Calculated properties

Crystal & Symmetry & System & observed & Functional & Remark & Result \\
\hline
B2 IrAl & - & - & - & DFT-PBEsol & doubtful: the smearing may have much effect on the result & isotropic aggregate V_S 2.693 km/s; Debye temperature (elastic) 378.6 K \\
orthorhombic HfZrO4 & #65 & - & - & DFT-PBE & - & mass per unit volume 7.144 g/cc; mean nearest-neighbour distance 2.108 Å; a 6.903 Å; lattice parameter b 6.920 Å; lattice parameter c 3.248 Å; shortest interatomic distance involving Zr 2.108 Å \\
Ru2NiAl3 & Pmmm & +0.75% uniaxial strain along [100] & - & DFT-PBE & - & a 3.056 Å; lattice parameter b 4.141 Å; lattice parameter c 12.46 Å; mass per unit volume 7.199 g/cc; mean nearest-neighbour distance 2.543 Å; shortest Ru nearest-neighbour distance 2.507 Å \\
orthorhombic Cd2ZnS2Se & #44 & -1.6% biaxial strain parallel to (010) & - & DFT-PBEsol & - & theoretical smallest direct gap 0.863 eV \\
orthorhombic Al3B5C & #38 & -1.5% biaxial strain parallel to (001) & - & DFT-PBE & - & maximum distance from Al to its first-shell neighbors 2.473 Å; strain perpendicular to the (001) plane 0.395 % \\
Mg3CoGe2O8 & P21/c & - & - & PBE+U & - & ΔE_f -2.48 eV atom⁻¹ \\
tetragonal HfO2 & - & - & HfO2 (P21/c): volume 11.53 Å³/atom (diffraction) & PET-OMAD-S (machine-learned potential) & - & mean atomic volume 10.9 Å³ per atom \\
orthorhombic W2IrPt & #25 & - & - & DFT-PBEsol & - & ΔE_f -0.30 eV atom⁻¹ \\
TaV2 Laves phase & #227 & - & - & DFT-PBEsol & - & DOS near E_F (about ±0.2 eV) 1.323 states/eV per atom \\
chalcopyrite MgSiN2 & #122 & - & MgSiN2 (Pna21): band gap 5.6 eV (X-ray emission and absorption) & PW91 & - & theoretical energy gap 3.50 eV \\
wurtzite SiGe & - & +2% biaxial strain parallel to (0001) & - & DFT (LDA) & - & energy relative to the unstrained structure 10.45 meV atom⁻¹; mean in-plane stress σ_∥ (positive = tensile) 3.869 GPa \\
CdHgZn2S4 & P3m1 & +2.4% biaxial strain in the (0001) plane & - & DFT-PBE & - & energy relative to the unstrained structure 8.056 meV atom⁻¹; mean in-plane stress σ_∥ (positive = tensile) 2.323 GPa \\
Sc2Se2Te & - & 2D form & - & DFT-r2SCAN & doubtful & electron affinity (EA) 4.87 eV \\
stannite Cu2ZnSnSe4 & - & +1% biaxial strain parallel to (100) & - & PET-MAD-S 1.6 (machine-learned potential) & - & lowest q = 0 optical phonon frequency ν_opt (minus sign if imaginary) 60.14 cm⁻¹ \\
RbKAu6S4 & Cm & -2.25% uniaxial strain along [001], other dimensions held & - & DFT-PBE & - & theoretical energy gap 1.31 eV \\
PbF2 & P41212 & - & PbF2 (phase not stated): band gap 5.8 eV (300 K) & DFT-PBEsol & - & theoretical energy gap 4.12 eV \\
trigonal Zr10Al6O & #162 & -2.4% biaxial strain parallel to (11-20) & - & DFT-PBE & doubtful & energy relative to the unstrained structure 13.73 meV atom⁻¹ \\
rhombohedral GaS & #166 & uniaxial strain ε = -2% along [1-100] & - & PBE+D3(BJ) & - & strain averaged over the two transverse directions 0.479 % \\
trigonal MgZn2Se3 & #156 & under 2 GPa pressure & - & vdW-DF-cx & - & mean atomic volume 23.8 Å³ per atom \\
tetragonal Ba3Hf2O7 & #139 & under 1.5 GPa pressure & - & DFT-r2SCAN & - & a 4.146 Å; lattice parameter c 21.69 Å; mass per unit volume 7.844 g/cc; mean nearest-neighbour distance 2.240 Å; mean first-shell distance ⟨R⟩ for the Ba site 2.892 Å \\
rhombohedral InGa2AlO6 & #146 & - & - & DFT-PBEsol & - & mean atomic volume 10.1 Å³ per atom \\
hexagonal close-packed Ag & - & -2% biaxial strain parallel to (0001) & - & EAM (force field) & without LO-TO splitting & highest-frequency Γ mode without LO–TO splitting 167 cm⁻¹ \\
rhombohedral ScGaSe2Te & #160 & - & - & r2SCAN+rVV10 & doubtful: it includes the strain energy of another functional's geometry & ΔE_f -1.07 eV atom⁻¹ \\
trigonal NbS2 & #164 & - & - & r2SCAN+rVV10 & - & mean atomic volume 19.6 Å³ per atom \\